Computed values

[r2SCAN] ScW3OsB5 (scandium tungsten osmium boride) (Cmcm, no. 63), without spin polarization: heat of formation = -0.5 eV atom⁻¹
[r²SCAN+rVV10] Mn2Fe6O11 (manganese iron oxide) (P1, no. 1): heat of formation = -1.7 eV atom⁻¹
[r²SCAN+rVV10] Ba2Cu3O4Cl2 (I4/mmm, no. 139): heat of formation = -1.8 eV atom⁻¹
[r2SCAN] GdScSi (I4/mmm): theoretical VBM–CBM gap = 0.0 eV
[a Pourbaix diagram (r²SCAN, with tabulated energies of ions and oxides)] NiCN2 (P63/mmc), pH: 7: ΔG_pbx (pH 7, 1.23 V) = 2.32 eV atom⁻¹, fraction of non-O, non-H atoms dissolved or released as gas at pH 7 and 1.23 V = 100 %, volume of O-bearing solid corrosion products normalized to the volume of material consumed (pH 7, 1.23 V) = 0.0
[HSE06] CaBe(CO3)2 (C2, no. 5): theoretical VBM–CBM gap = 7.1 eV
[r²SCAN+D4] LaAcMo2N6 (lanthanum actinium molybdenum nitride) (Cm, no. 8): heat of formation = -1.1 eV atom⁻¹
[r2SCAN] LaOs3B2 (lanthanum osmium boride) (P6/mmm, no. 191): heat of formation = -0.3 eV atom⁻¹
[PBE] CaSO4 (Cmcm, no. 63): rigidity modulus = 30 GPa, modulus of elasticity in tension = 76 GPa; vs measured: shear modulus 29.3 GPa (295 K, Voigt-Reuss-Hill average of measured elastic constants), Young's modulus 79 GPa (anhydrite)
[PBE] AlAsO4 (I41md, no. 109): density ρ = 4.91 g/cm^3, decomposition energy ΔEd (compound minus competing phases) = 74 meV per atom, E_coh = 5.05 eV atom⁻¹; vs measured: AlAsO4 (trigonal, P3121): density 3.36 g/cm³ (293 K, X-ray density)
[r2SCAN] Mg3Cd3Bi4 (P3m1): volume per atom = 28 Å³/atom
[r2SCAN] NaTaS2 (sodium tantalum sulfide) (P63/mmc, no. 194): total magnetic moment per atom = 0.0 μB/atom
[r2SCAN] gamma-PbGe4O9: total magnetic moment per atom = 0.0 μB/atom
[r2SCAN] Na2V2B2O9 (P-3, no. 147): volume per atom = 12 Å³/atom
[r²SCAN+rVV10] WO3 (tungsten oxide) (P21/c, no. 14): total magnetic moment per atom = 0.0 μB/atom
[r2SCAN] BaHfF6 (P42/mcm): density ρ = 5.25 g/cm^3, decomposition energy ΔEd (compound minus competing phases) = 46 meV per atom, E_coh = 5.85 eV atom⁻¹
[PBEsol] TiOF2 (R-3, no. 148): volume per atom = 17 Å³/atom
[r²SCAN+rVV10] AgBiS2 (silver bismuth sulfide) (R-3m, no. 166): total magnetic moment per atom = 0.0 μB/atom
[PBE] LiMgNi6C2 (lithium magnesium nickel carbide) (Fm-3m, no. 225): total magnetic moment per atom = 0.2 μB/atom
[r2SCAN] Cu3Si (Pm-3m): bulk modulus B = 164 GPa
[r2SCAN] Sc6ZrGe (scandium zirconium germanide) (P-6m2, no. 187): volume per atom = 23 Å³/atom
[PBE] CuB6S3 (R-3): density ρ = 3.06 g/cm^3, decomposition energy ΔEd (compound minus competing phases) = 75 meV per atom, E_coh = 5.16 eV atom⁻¹
[RPBE against the same mixture] Cs2RbCaF5 (cesium rubidium calcium fluoride) (Pmm2, no. 25), compare: mixture: RPBE reaction energy for formation from the competing phases = 13 meV per atom
[r2SCAN] intermetallic Cr2RhIr (P63/mmc, no. 194): heat of formation = -0.1 eV atom⁻¹